Computed values

Crystal  Symmetry  Case  lab value  Functional  Remark  Result
Au2CuAl  P-6m2  at 4 GPa  -  EAM (force field)  doubtful: it relaxed to a cell whose proportions differ from the given one's by over 8%  volume 15 Å³ per atom
Cd1 Hg5 S3 Te3  P3m1  -  -  DFT-LDA  -  density 7.610 g/cm³; mean distance to the nearest neighbour 2.609 Å; lattice constant a 4.338 Å; lattice constant c 21.34 Å; mean distance from the Hg site to its 4 nearest neighbours 2.651 Å
Rh3PtNi2Al6  P4mm  -  -  r²SCAN  -  volume 13 Å³ per atom
La3 N3 O4 Si2  Immm  +2.25% equibiaxial strain in (001)  -  GGA-PBE  -  energy relative to the unstrained cell 10.95 meV/atom; mean in-plane stress, positive in tension 5.979 GPa
Cu5 In3 O4  C2/m  -  -  GGA-PBE  -  volume 17 Å³ per atom
Si4 Ti1 Zr1  C2/m  +0.5% equibiaxial strain in (010)  -  PET-MAD-S 1.6 (machine-learned potential)  -  energy relative to the unstrained cell 0.533 meV/atom; mean in-plane stress, positive in tension 1.091 GPa
Ti2Si3C3Sn2  R3m  -  -  SevenNet-0 (machine-learned potential)  -  lowest optical phonon at the zone centre (negative if imaginary) -70.67 cm⁻¹
Hf1 O8 Sn3  I-42m  -  -  GGA-PBEsol  -  theoretical band gap 1.8 eV
O6 Pb2 Ta1 Ti1  P4/mmm  -1% uniaxial strain parallel to [100]  -  DFT-LDA  doubtful  magnetic moment 0.0 μB per atom
B2 ruthenium monosilicide  -  -  -  GGA-PBEsol  -  shear modulus (Hill average) 119.3 GPa; Young's modulus (Hill average) 313.4 GPa; elastic constant C11 540.3 GPa; elastic constant C12 149.0 GPa; elastic constant C44 84.71 GPa; Poisson's ratio (Hill average) 0.313
wurtzite cadmium sulphide  -  (0001)-plane biaxial strain: +2.4%, cell clamped out of plane  unstrained CdS (P63mc): band gap 2.4 eV (295 K)  PBE0@PBE  -  theoretical band gap 2.7 eV
Bi2Pd  I4/mmm  -1.2% biaxial strain in the (001) plane  unstrained Bi2Pd (I4/mmm): volume 24.46 Å³/atom (diffraction)  PBE+D3(BJ)  -  volume 24 Å³ per atom